Computed values

- cooperite (platinum monosulfide), uniaxial strain ε = +2% along [100]: rVV10 volume per atom 20 Å^3/atom [measured: unstrained PtS (P42/mmc): volume = 18.36 Å³/atom (diffraction)]
- CsMgRhCl6 [P312]: GW (G0W0@HSE06) theoretical E_gap 5.0 eV